Calculated properties

r2SCAN gives BaAgCrTe₃ (space group P2₁/m, monoclinic) (FM ordering) a unit-cell parameter a of 8.393 Å, a lattice parameter b of 4.357 Å, a c of 10.12 Å, a mass density of 6.375 g/cm^3, a mean nearest-neighbour distance of 2.909 Å and a cell angle beta (conventional cell) of 106.9 degrees.
r2SCAN predicts that Nb₂Mo₂CN₃ (space group P3m1, trigonal) has a unit-cell parameter a of 2.922 Å, a c of 11.50 Å, a mass density of 8.431 g/cm^3, a mean nearest-neighbour distance of 2.181 Å, a shortest bond length from N to its first coordination sphere of 2.148 Å and a distance from nitrogen to the furthest atom in its first coordination sphere of 2.315 Å.
r2SCAN gives cubic perovskite barium ruthenate (space group Pm3̄m, cubic) (under an applied pressure of 12 GPa) a unit-cell parameter a of 3.942 Å, a mass density of 7.763 g/cm^3, a mean nearest-neighbour distance of 2.134 Å and an average of the 6 shortest interatomic distances from the Ru site of 1.971 Å. Experiment gives BaRuO3 (Pm-3m) at ambient pressure a = 4.006 Å (powder X-ray diffraction).
r2SCAN gives Y3NiZn2Al3 (space group P-62m) a unit-cell parameter a of 6.989 Å, a c of 4.145 Å, a mass density of 5.087 g/cm^3 and a mean nearest-neighbour distance of 2.717 Å.
HSE06 gives Cs₂CoSeSF (space group Cm, monoclinic) (uniaxial strain ε = +1% along [112̄0]) a unit-cell parameter a of 6.522 Å, a lattice parameter b of 3.742 Å, a c of 11.50 Å, a mass density of 5.383 g/cm^3, a mean nearest-neighbour distance of 2.662 Å and a shortest bond length from Co to its first coordination sphere of 2.402 Å.
r2SCAN gives RbCdCO₃F (space group P6̄m2, hexagonal) a unit-cell parameter a of 5.095 Å, a c of 4.571 Å, a mass density of 4.474 g/cm^3 and a mean nearest-neighbour distance of 1.792 Å. As measured, it has a = 5.21 Å (hexagonal KCaCO3F-type, 300 K, powder XRD).
PBEsol predicts that LaRh₂P (space group Cmmm, orthorhombic) has a unit-cell parameter a of 3.974 Å, a lattice parameter b of 17.91 Å, a c of 4.013 Å, a mass density of 8.737 g/cm^3 and a mean nearest-neighbour distance of 2.498 Å.
r2SCAN predicts that In₂Al₅P₃As₄ (space group R3m, rhombohedral) (under an applied pressure of 3 GPa) has a unit-cell parameter a of 3.985 Å, a c of 68.57 Å, a mass density of 4.000 g/cm^3 and a mean nearest-neighbour distance of 2.417 Å.
r2SCAN predicts that VMo₄Sn (space group Cmmm, orthorhombic) (under an applied pressure of 6 GPa) has a unit-cell parameter a of 4.390 Å, a lattice parameter b of 13.12 Å, a c of 3.250 Å, a mass density of 9.819 g/cm^3, a mean nearest-neighbour distance of 2.697 Å and a shortest bond length from Mo to its first coordination sphere of 2.675 Å.
r2SCAN predicts that TaNbRu₂Cu₄ (space group Pmm2, orthorhombic) (uniaxial strain ε = +2% along [001]) has a unit-cell parameter a of 3.603 Å, a lattice parameter b of 3.889 Å, a c of 7.834 Å, a mass density of 11.05 g/cm^3, a mean nearest-neighbour distance of 2.592 Å and a shortest bond length from Ta to its first coordination sphere of 2.532 Å.
PBEsol gives TaMoIr₂Co₄ (space group Cmmm, orthorhombic) (uniaxial strain ε = -0.75% along [001]) a unit-cell parameter a of 7.292 Å, a lattice parameter b of 7.433 Å, a c of 3.672 Å, a mass density of 14.97 g/cm^3, a mean nearest-neighbour distance of 2.575 Å and a shortest bond length from Co to its first coordination sphere of 2.563 Å.
r2SCAN gives Sc3VO6 (space group R3) a unit-cell parameter a of 5.272 Å, a c of 14.12 Å, a mass density of 4.131 g/cm^3 and a mean nearest-neighbour distance of 2.040 Å.